First-principles data

rock-salt sodium fluoride, -1.5% biaxial strain in the (111) plane; PBEsol+D3; cell volume per atom: 12.0 Å3/atom; vs experiment: unstrained NaF (Fm-3m): volume 12.44 Å³/atom (303 K, diffraction)
MnIr₅ (Cmmm); MACE-MPA-0 (machine-learned potential) (remark: without LO-TO splitting); highest optical phonon frequency at Γ: 205 cm⁻¹
SrWO4 (P2/c); DFT-PBEsol (remark: without LO-TO splitting); highest optical phonon frequency at Γ: 884 cm⁻¹; vs experiment: SrWO4 (I41/a): highest zone-centre phonon 921 cm⁻¹ (room-temperature Raman scattering)
CaPd₂Sn (R3̄m); DFT-PBEsol; cell volume per atom: 20.4 Å3/atom